Calculated properties

| Compound | Symmetry | experiment | Theory | Result |
|---|---|---|---|---|
| sulvanite Cu3NbTe4 | - | - | perturbation theory (r²SCAN) | ε∞ used in AMSET 9.0 |
| wurtzite-derived magnesium germanium nitride | - | - | derived from AMSET without the carriers' screening of phonons (r²SCAN's bands fitted to HSE06's, with spin-orbit coupling), and from the phonons' Boltzmann equation (r²SCAN) | peak n-type ZT at 300 K with the calculated lattice thermal conductivity 0.002 |
| BaSrDy4O8 | Pmc21 | - | PBE0 | optical dielectric constant 3.77; lowest Γ-point optical vibrational wavenumber 52 cm^-1; max. Gamma-point phonon frequency (incl. LO/TO splitting) 636 cm^-1 |
| BaTe2O6 | No. 63 | bulk modulus 88 GPa (synchrotron X-ray diffraction in a diamond-anvil cell) | r²SCAN+rVV10 | K0 93 GPa |